Calculated properties

| Compound | Symmetry | Case | Method | V/N [Å³ per atom] | expt. |
|---|---|---|---|---|---|
| CV2 | #164 | biaxial ε∥ = +2.25%, (0001) plane | PBEsol | 10.9 | unstrained CV2 (Pbcn): volume = 10.99 Å³/atom (diffraction) |
| PtS2 | #205 | - | PET-OMAD-S (machine-learned potential) | 16.3 | PtS2 (P-3m1): volume = 18.26 Å³/atom (diffraction) |
| Pd | - | - | PBE | 15.5 | volume = 14.71 Å³/atom (diffraction) |
| SbB5N6 | #156 | - | PBE | 7.4 | - |
| Ge5Si9 | #160 | biaxial ε∥ = +1%, (10-10) plane | PET-MAD-S 1.6 (machine-learned potential) | 21.3 | - |
| YOs4Sb12 | Im-3 | - | PBE | 24.6 | - |
| orthorhombic tridymite (SiO2) | #20 | biaxial ε∥ = -1.2%, (001) plane | PBE | 15.4 | unstrained SiO2 (C2221): volume = 15.08 Å³/atom (diffraction) |
| ZrCuHg2 | F-43m | +1% biaxial strain in the (001) plane | PET-MAD-S 1.6 (machine-learned potential) | 18.7 | unstrained ZrCuHg2 (F-43m): volume = 21.07 Å³/atom (diffraction) |
| P2Se3 | #14 | - | PBE+D3(BJ) | 24.4 | - |
| Sb2STe2 | #160 | biaxial ε∥ = +1%, (0001) plane | PET-MAD-S 1.6+D3(BJ) (machine-learned potential) | 29.8 | - |
| W2Mo2SSe7 | Cm | - | CHGNet 0.3.0+D3(BJ) (machine-learned potential) | 19.5 | - |
| In2SbBi | #160 | biaxial ε∥ = +1.6%, (0001) plane | PBEsol | 37.0 | - |
| GaAl5N6 | #157 | - | r2SCAN | 10.6 | - |
| cubic ZrBaO3 | #221 | - | PBE | 15.1 | volume = 14.73 Å³/atom (diffraction) |
| Cd3Ta | #221 | biaxial ε∥ = -0.5%, (001) plane | PBEsol | 18.6 | - |
| Cd4SSe3 | #123 | - | PET-OMat-S (machine-learned potential) | 23.1 | - |